r2SCAN gives NaCuV2O6 (C2/c) a maximum site-projected spin moment of 0.000 μ_B.

LDA predicts that Ta3WS8 (Imm2, no. 44) (+2.4% isotropic strain within the (010) plane) has a strain energy E_s of 17.66 meV atom⁻¹ and a mean in-plane stress σ_∥ (positive = tensile) of 6.448 GPa.

PET-OMat-S (machine-learned potential) gives Ca2MgCdN2I2 (Cmm2) a volume per atom of 26.7 Å³ per atom.

HSEsol gives Y3Sc4N7 (R-3m) (R-3m order with 14% unlike pairs) (remark: doubtful: it includes the strain energy of another functional's geometry) a total energy with respect to the R3m-ordered phase of 1.685 meV atom⁻¹.

PBEsol+D3 predicts that ordered K0.5Li0.5Te0.25Se0.75 (P3m1, no. 156) (under 0.5 GPa) has a calculated bandgap of 0.42 eV.

PBE gives TiNiSi (F-43m, no. 216) (remark: without LO-TO splitting) a highest phonon wavenumber at q = 0 (without LO–TO splitting) of 329 1/cm.

PET-OMat-S (machine-learned potential) gives ordered Cd0.8Hg0.2Se (Imm2, no. 44) a min. optical phonon freq. at Γ (imag. as negative) of 23.54 1/cm.

PBE gives ScGa2Al3N6 (P3m1, no. 156) a formation energy per atom of -1.06 eV atom⁻¹.

PBEsol gives TeSe (Cmcm, no. 63) a volumetric mass density of 6.543 g/cm^3 and an average nearest-neighbour interatomic distance of 2.946 Å.

GW (G₀W₀@PBE) predicts that InAlO3 (I4/mcm, no. 140) has a calculated minimum direct energy gap of 1.867 eV.

PET-OMat-S (machine-learned potential) gives CoAl (P2_13, no. 198) (+1.2% isotropic strain within the (111) plane) a strain energy E_s of 2.608 meV atom⁻¹ and a mean in-plane stress σ_∥ (positive = tensile) of 2.837 GPa.

PBE gives MnP-type NiSi (Pnma, no. 62) (+3% isotropic strain within the (001) plane) a density of states within about 0.2 eV of the Fermi energy of 0.270 states/eV per atom and a mean in-plane stress σ_∥ (positive = tensile) of 7.751 GPa.

PBEsol predicts that Mg2ZnO3 (I4/mmm, no. 139) (+0.8% isotropic strain within the (001) plane) has a min. optical phonon freq. at Γ (imag. as negative) of 156.6 1/cm, a mean high-frequency relative permittivity of 3.857, an isotropically averaged refractive index n(λ → ∞) of 1.964 and a double refraction (n_e − n_o) of -0.036.

LDA predicts that a nanosheet of ordered W0.5Mo0.5Se2 has a calculated bandgap of 1.57 eV.

BLYP predicts that Zr2HfO6 (I4/mmm, no. 139) has a volume per atom of 11.4 Å³ per atom.

As measured, Cd0.25Zn0.75S (alloy, P63mc) has a band gap of 3.2 eV (film, optical absorption). PBE0@PBE predicts that ordered Cd0.25Zn0.75S (P3m1, no. 156) has a calculated bandgap of 3.18 eV.

HSE06 gives ordered In0.5Ga0.5P0.5As0.5 (Pmm2, no. 25) (-0.75% isotropic strain within the (001) plane) a calculated minimum direct energy gap of 0.919 eV.

PBE gives ordered Sn0.5Ge0.5S0.25Te0.75 (Cm, no. 8) ((010) plane strained biaxially by +2%, remaining dimensions unchanged) an average nearest-neighbour interatomic distance of 2.833 Å, a minimum distance from Sn to its nearest neighbors of 2.769 Å and a first-shell Sn bond distance (max.) of 3.436 Å.

PBEsol gives CuAu-ordered In0.5Ga0.5Sb (P-4m2, no. 115) (+1% isotropic strain within the (001) plane) an a-axis lattice constant of 4.508 Å, a lattice parameter c of 6.270 Å, a volumetric mass density of 5.580 g/cm^3, an average nearest-neighbour interatomic distance of 2.716 Å, a minimum distance from Sb to its nearest neighbors of 2.686 Å and a first-shell Sb bond distance (max.) of 2.808 Å.

r2SCAN predicts that ordered Zr0.5Ti0.5N (P4/mmm, no. 123) has a density of states within about 0.2 eV of the Fermi energy of 0.420 states/eV per atom, a mean Fermi speed of 7.234 10⁵ m/s and a ΔE relative to P-6m2 of -65.33 meV atom⁻¹.

LDA predicts that hexagonal InGaO3 (-4.5% isotropic strain within the (11-20) plane) has a conduction-band effective mass of 0.22 m_0.

Experiment gives unstrained AgIn2 (I4/mcm) a volume of 22.17 Å³/atom (diffraction). PBE gives AgIn2 (R3m, no. 160) (-0.75% [11-20] uniaxial strain) a volume per atom of 23.9 Å³ per atom.

HSE06@PBE gives Al4P2AsSb (Pmm2) (at 3 GPa) a calculated minimum direct energy gap of 1.276 eV.

MACE-MPA-0 (machine-learned potential) predicts that Mn2FePtCu4 (Pmm2) (remark: without LO-TO splitting) has a highest phonon wavenumber at q = 0 (without LO–TO splitting) of 238 1/cm.

PBE gives ordered PbS0.4Se0.6 (R-3m, no. 166) (remark: doubtful) a conduction-band effective mass of 0.14 m_0.

PBEsol gives CsPbBrCl2 perovskite (P4/mmm, no. 123) (remark: without LO-TO splitting) a highest phonon wavenumber at q = 0 (without LO–TO splitting) of 136 1/cm.

MACE-MPA-0 (machine-learned potential) gives In2Al3NP4 (Cm) (+1% biaxial strain in the (010) plane) a strain energy E_s of 2.189 meV atom⁻¹ and a mean in-plane stress σ_∥ (positive = tensile) of 1.726 GPa.

PBE gives ordered HgS0.5Se0.5 (P3m1, no. 156) (remark: without LO-TO splitting) a highest phonon wavenumber at q = 0 (without LO–TO splitting) of 226 1/cm.

PBEsol predicts that In5NAs4 (I-4m2, no. 119) has a volume per atom of 25.1 Å³ per atom.

PBE gives CoWP (Pnma, no. 62) (under 6 GPa) a density of states within about 0.4 eV of the Fermi energy of 0.626 states/eV per atom.

r2SCAN gives SrHfMn2Ga10 (Pmmm) (remark: doubtful: it includes the strain energy of another functional's geometry) a formation energy per atom of -0.12 eV atom⁻¹.

RPBE predicts that ScGaN2 (P3m1) (remark: doubtful: it includes the strain energy of another functional's geometry) has a formation energy per atom of -0.82 eV atom⁻¹.